{"compound": "monoclinic Ni2CoPtSi4", "space_group": "No. 6", "system": "-1.6% uniaxial strain parallel to [010]", "method": "GFN1-xTB (tight binding)", "remark": "doubtful: it relaxed to a cell whose proportions differ from the given one's by over 8%", "mean atomic volume [Å³ per atom]": 13.9}
{"compound": "Hf2TiC2N", "space_group": "P3m1", "method": "PET-MAD-S 1.6 (machine-learned potential)", "mean atomic volume [Å³ per atom]": 11.5}
{"compound": "tetragonal tantalum monophosphide (TaP)", "space_group": "No. 109", "method": "GGA-PBE", "mean atomic volume [Å³ per atom]": 15.9}
{"compound": "trigonal NbSiC2", "space_group": "No. 156", "method": "GGA-PBEsol", "mean atomic volume [Å³ per atom]": 12.2}
{"compound": "trigonal PdCoRuSi6", "space_group": "No. 156", "method": "PET-OMat-S (machine-learned potential)", "mean atomic volume [Å³ per atom]": 14.7}
{"compound": "cubic elemental lead (Pb)", "space_group": "No. 225", "observed": "volume = 30.33 Å³/atom (diffraction)", "method": "GGA-PBEsol", "mean atomic volume [Å³ per atom]": 30.0}
{"compound": "seifertite (silicon(IV) oxide)", "observed": "SiO2 (P3221): volume = 12.56 Å³/atom (diffraction)", "method": "SevenNet-0 (machine-learned potential)", "mean atomic volume [Å³ per atom]": 7.9}
{"compound": "orthorhombic Zr3SiO8", "space_group": "No. 65", "method": "GGA-PBE", "mean atomic volume [Å³ per atom]": 11.8}
{"compound": "tetragonal CoFeB2", "space_group": "No. 119", "system": "-1% uniaxial strain parallel to [100]", "method": "GGA-PBEsol", "mean atomic volume [Å³ per atom]": 7.7}
{"compound": "rhombohedral Cd4SeTe3", "space_group": "No. 160", "system": "+1% (10-10) biaxial strain", "method": "GGA-PBEsol", "mean atomic volume [Å³ per atom]": 33.0}
{"compound": "cubic SnAuCdLi", "space_group": "No. 216", "method": "r²SCAN", "mean atomic volume [Å³ per atom]": 19.2}
{"compound": "monoclinic TaAlN2O", "space_group": "No. 12", "method": "MACE-MPA-0 (machine-learned potential)", "mean atomic volume [Å³ per atom]": 12.0}
{"compound": "cubic In2RhLi", "space_group": "No. 225", "method": "GGA-PBE", "mean atomic volume [Å³ per atom]": 17.3}
{"compound": "B2 CuPd", "space_group": "Pm-3m", "system": "+2% biaxial strain in the (001) plane", "observed": "unstrained CuPd (Pm-3m): volume = 13.34 Å³/atom (diffraction)", "method": "SevenNet-0 (machine-learned potential)", "mean atomic volume [Å³ per atom]": 13.8}
{"compound": "orthorhombic dipalladium silicide (Pd2Si)", "space_group": "No. 58", "system": "external pressure of 5 GPa", "observed": "Pd2Si (P-62m) at ambient pressure: volume = 13.94 Å³/atom (diffraction)", "method": "PET-MAD-S 1.6 (machine-learned potential)", "mean atomic volume [Å³ per atom]": 14.3}
{"compound": "GaP", "space_group": "R-3m", "system": "-1% biaxial strain in the (11-20) plane", "observed": "unstrained GaP (F-43m): volume = 20.24 Å³/atom (diffraction)", "method": "GFN1-xTB (tight binding)", "mean atomic volume [Å³ per atom]": 23.3}